PBE+U gives BaCuV2F11 (I4/m, no. 87) a cell volume per atom of 12.2 Å^3/atom.

revTPSS predicts that MgSc2C2 (P-6m2, no. 187) (+0.5% isotropic strain within the (0001) plane) has a computed bandgap energy of 0.00 eV.

PBEsol predicts that BaCaMg4Bi4 (P2/m, no. 10) has a heat of formation of -0.60 eV per atom.

PBEsol gives In2AlAs3 (C222, no. 21) a cell volume per atom of 26.2 Å^3/atom.

LDA+U gives orthorhombic LiMnO2 (+1.5% isotropic strain within the (010) plane) a net magnetic moment μ of 0.00 μ_B/atom.

PBE gives GaAlP2 (Cm, no. 8) (-0.75% uniaxial strain parallel to [010]) a lattice parameter a of 25.56 Å, a b lattice parameter of 3.868 Å, a lattice parameter c of 6.754 Å, a crystal density of 3.170 g/cc, a mean nearest-neighbour (NN) spacing of 2.378 Å and a minimum first-shell coordination distance d_min of Al of 2.375 Å.

r2SCAN predicts that CsPdNiF5 (Imma, no. 74) has a max. atomic spin moment m_s of 1.750 μ_B.

LDA predicts that BaSrHfZrO6 (F-43m, no. 216) (+2% biaxial (001) strain at constant perpendicular cell length) has a computed bandgap energy of 3.10 eV.

In the lab, unstrained GaN (wurtzite, P63mc) shows an electronic permittivity of 5.35 (high-frequency) and a refractive index of 2.4 (at 555 nm, 300 K). PBE predicts that wurtzite GaN (P63mc) (+2.4% biaxial strain in the (11-20) plane) (remark: doubtful) has an average high-frequency dielectric constant of 6.347 and a mean long-wavelength refractive index of 2.519.

PBE predicts that antiperovskite ZnCNi3 (in the MgCNi3 lattice) has a mean nearest-neighbour (NN) spacing of 2.068 Å and a Zn-site bond length averaged over the 12 nearest neighbours of 2.701 Å.

GFN1-xTB (tight binding) predicts that CoNiSi4 (R-3m, no. 166) (+2% isotropic strain within the (10-10) plane) has an E_strain of 4.836 meV atom⁻¹ and an average in-plane normal stress (+ tensile, − compressive) of 2.605 GPa.

HSE06 gives CrSe2 (P-3m1, no. 164) a net magnetic moment μ of 0.79 μ_B/atom.

In the lab, unstrained PbS (Fm-3m) shows a highest zone-centre phonon of 65.04 cm⁻¹ (300 K, zone-centre TO phonon). PBE gives galena (PbS) (Fm-3m, no. 225) (-0.75% isotropic strain within the (001) plane) (remark: doubtful; without LO-TO splitting) a highest phonon wavenumber at q = 0 (without LO–TO splitting) of 67 cm-1.

r2SCAN gives InAlNSb (Cm, no. 8) a DOS near E_F (about ±0.2 eV) of 0.236 states/eV per atom.

In the lab, CsPbI3 (Pnma) shows a volume of 44.51 Å³/atom (295 K, diffraction). PBE gives CsPbI3 (Pm-3m, no. 221) a cell volume per atom of 52.0 Å^3/atom.

PET-OMat-S (machine-learned potential) predicts that Li2ZnVO4 (P-6m2) has a polycrystalline shear modulus in the Voigt-Reuss-Hill approximation of 35.29 GPa, an aggregate Young's modulus Y (VRH) of 95.75 GPa, a stiffness matrix element C11 of 156.3 GPa, a stiffness matrix element C12 of 130.5 GPa, a stiffness matrix element C13 of 61.86 GPa and a stiffness matrix element C33 of 184.1 GPa.

PBE+D3(BJ) predicts that CuInSe2 (P-4m2) (+3% uniaxial strain along [001]) has an E_strain of 2.349 meV atom⁻¹ and a uniaxial stress (+ tensile, − compressive) of 1.118 GPa.

PBE gives IrCu (P-6m2, no. 187) (in the NiCu lattice) a mean nearest-neighbour (NN) spacing of 2.509 Å and an Ir-site bond length averaged over the 12 nearest neighbours of 2.523 Å.

PBE+D3(BJ) predicts that YVN2Br2 (R3m) (at 1 GPa) has a cell volume per atom of 17.5 Å^3/atom.

r2SCAN gives Hf2VC3 (P2/m, no. 10) a DOS near E_F (about ±0.4 eV) of 0.319 states/eV per atom.

As measured, AuIn2 (Fm-3m) has a formation enthalpy of -0.26 eV/atom (298.15 K). PET-OMat-S (machine-learned potential) predicts that fluorite-type AuIn2 has a heat of formation of -0.26 eV per atom.

PBEsol predicts that HfZrTi2O8 (C222, no. 21) (-1.6% uniaxial strain parallel to [001]) has a lattice parameter a of 5.534 Å, a b lattice parameter of 10.14 Å, a lattice parameter c of 5.404 Å, a crystal density of 5.404 g/cc, a mean nearest-neighbour (NN) spacing of 1.978 Å and a minimum first-shell coordination distance d_min of Zr of 2.022 Å.

GW (G0W0 from PBE) predicts that Al3PAs2 (Imm2) (+2% uniaxial strain along [100], other dimensions held) has a computed min. direct gap of 2.368 eV.

LAK predicts that WMoS3Se (P3m1, no. 156) (+2.4% isotropic strain within the (0001) plane) has a directionally averaged hole effective mass (harmonic mean) of 0.633 m0.